First-principles data

As2Te2Se [R-3m, No. 166] by optB86b-vdW -> net magnetization 0.0 μ_B/atom
Lu2SCl4 [C2/c, No. 15] by DFT-HSE06 -> calculated electronic band gap 4.9 eV
ScSbO3 [R-3, No. 148], scheme: MBD-FI, parts: layers by HSE06+TS (on r2SCAN+rVV10's structures) -> HSE06+TS exfoliation energy 22.0 meV/Å²
MoO3 [P212121, No. 19], (001) surface plane by r2SCAN+U -> γ_surf 0.3 J/m²
Ba20CsO20 [P1, No. 1] by r2SCAN+rVV10 -> rigidity modulus 34 GPa, modulus of elasticity 88 GPa
BiNaTe2 [Fd-3m, No. 227] by DFT-r2SCAN -> K_0 31 GPa
GaSr3LiAs2S2 [P2/m, No. 10] by DFT-r2SCAN -> atomic volume 25 Å3/atom
SiO2 [C2, No. 5] by DFT-r2SCAN -> calculated E_g (direct) 6.40 eV; vs observed: SiO2 (P42/mnm): optical gap 8.75 eV (single crystal, 290 K, optical absorption threshold)
CdNa2SiSe4 [Pmn21, No. 31] by DFT-r2SCAN -> atomic volume 28 Å3/atom
Be2Cu [Fd-3m, No. 227] by DFT-r2SCAN -> mass density 5.12 g/cm^3, signed distance to the hull of all other phases (positive above) -31 meV per atom, E_coh per atom 3.98 eV/atom, Fermi-level density of states 0.14 per eV per atom
ThMg4N4 [I4/m, No. 87] by DFT-r2SCAN -> atomic volume 13 Å3/atom
In4Mg3 [I4/mmm, No. 139], (107) surface plane by r2SCAN+rVV10 -> work function φ 3.9 eV
MgGeWN4 [R3], Ga on Mg's site by the study of a defect in HSE06 (with r2SCAN's lattice and size correction) -> HSE06 gallium donor ionization energy 0.55 eV, distance of the deepest charge transition level from the closer band edge, calculated with HSE06 0.55 eV
ZrMgAs2 [I41/amd, No. 141] by DFT-r2SCAN -> net magnetization 0.0 μ_B/atom
GaSiTe [P63mc, No. 186] by DFT-HSE06 -> calculated E_g (direct) 1.64 eV
HfMg2CaLi2N4 [P-3m1, No. 164], (01-14) surface plane by r2SCAN+rVV10 -> γ_surf 1.4 J/m²